formula & space group & system & method & result & lab value \\
\hline
Si: silicon with 3 B added and 4 Si removed, in charge state −1, structure fa67a6 & - & - & PBEsol & ΔE vs. initial structure -0.93 eV & - \\
Ba$_{2}$BiInO$_{6}$ & R-3 & - & G₀W₀@r2SCAN & calculated minimum direct gap minus fundamental gap from G0W0, excluding exciton binding 0.08 eV & - \\
Li2O & Fm-3m & gap: G0W0, wavelength: 589, thickness: 500 & an independent-particle absorption spectrum (r2SCAN, shifted to G0W0's gap) & calculated blueshift of the optical absorption onset from the electronic band gap 0.52 eV; polarization anisotropy of the absorption onset 0.00 eV; linear absorption coefficient at a wavelength of 589 nm 0.00 per μm; theoretical maximum solar cell efficiency for a film 500 nm thick 0.0 %; Abbe number 73.8 & - \\
BaSe$_{4}$TiZn & P4/nbm & - & r2SCAN+rVV10 & formation energy -1.46 eV per atom & - \\
ordered Sr$_{0.5}$Ca$_{0.5}$TiO$_{3}$ & Pmc2$_{1}$ & - & r²SCAN & cell volume per atom 11.6 Å³/atom & - \\
InP with a thickness of 1.1 µm and a doping concentration of 1 × 10¹⁵ cm⁻³ & - & - & PBE bands matched to HSE06, with golden-rule ionisation and PBE phonon scattering in an energy-diffusion equation & field for a hole ionization rate of 10⁴ cm⁻¹ 0.392 MV/cm & - \\
Li$_{2}$Se$_{3}$Sn & Cc & - & r2SCAN+rVV10 & cell volume per atom 25.2 Å³/atom & volume = 25.08 Å³/atom (173 K, diffraction) \\
AsBaCu$_{2}$F & R-3m & - & a learned potential, on slabs that it relaxed and DFT didn't & average surface energy of the equilibrium crystal shape from slabs relaxed with a machine-learned potential rather than DFT 0.54 J/m2; area fraction of the dominant facet family in the Wulff shape (MLIP-relaxed slabs, no DFT relaxation) 45 %; equilibrium crystal shape (ECS) flatness (slabs relaxed by ML potential, not DFT) 1.72; Wulff shape elongation (MLIP-relaxed slabs, no DFT relaxation) 1; sphericity of the equilibrium crystal shape from slabs relaxed with a machine-learning potential rather than DFT 0.83 & - \\
B$_{6}$TaW & R3m & - & r²SCAN & total magnetic moment per atom 0.00 μB/atom & - \\
Cl$_{3}$LiMg & C2/m & - & r2SCAN+rVV10 & cell volume per atom 20.9 Å³/atom & - \\
+2%-strained surface with H-Si-O-Si(CH$_{2}$)(O)-F dimer units & - & - & GGA-PBE & combined strain and steric hindrance energy 1.15 eV per dimer; ionization energy 5.26 eV & - \\
ClCuMg$_{2}$O$_{2}$ & R-3m & - & r²SCAN & theoretical density 3.62 g/cm3; energy relative to the most stable decomposition products 115 meV atom⁻¹; atomisation energy per atom 4.45 eV per atom & - \\